Calculations on NiZr₂O₅ in Cmmm, no. 65 with r2SCAN+U yield a largest local moment of 1.65 Bohr magnetons, a magnetisation μ0M of 0.00 T and an energy change from FM to the most stable non-FM ordering of -103 meV per magnetic atom. With DFT-r2SCAN, we obtain for Sr₄Y₂(Se₂)(P₂Se₆)Se₄ in P-1, no. 2 a density of 4.21 g/cm^3, a decomposition energy ΔEd (compound minus competing phases) of 114 meV atom⁻¹ and a cohesive energy of 4.12 eV/atom. Calculations on AgCu2AsO4 in P-1 with r2SCAN+rVV10 (remark: the magnetic order is undecided) yield a magnetization M of 0.00 μB/atom. Calculations on PBrCl4 in P4/nmm with DFT-HSE06 yield a calculated min. direct gap of 3.50 eV. With r2SCAN+rVV10, we obtain for CuRuO₅ in I4/mmm, no. 139 a density of 4.12 g/cm^3, a decomposition energy ΔEd (compound minus competing phases) of 377 meV atom⁻¹ and a cohesive energy of 4.01 eV/atom. Calculations on YTi₄Mn₂ in I4/mmm, no. 139 with DFT-r2SCAN yield a calculated band gap Eg of 0.00 eV. With DFT-r2SCAN, we obtain for In2Al3N5 in P63/mmc a magnetization M of 0.00 μB/atom. With the learned potential PET-MAD, at its own relaxed structure and not DFT's, we obtain for Zn₃P₂ in I4₁22, no. 98 an equilibrium volume predicted by a machine-learned interatomic potential of 18.86 Å³/atom, a MLFF-predicted E_form after MLFF relaxation of 0.184 eV/atom and a ML-potential decomposition energy (negative if stable, all structures relaxed with the same potential) of 478 meV atom⁻¹. As measured, Zn3P2 (P42/nmc) has a volume of 18.59 Å³/atom (diffraction) and a formation enthalpy of -173 kJ/mol, or -0.359 eV per atom (give or take 0.022, from black phosphorus, at 298 K, from electromotive forces of galvanic cells).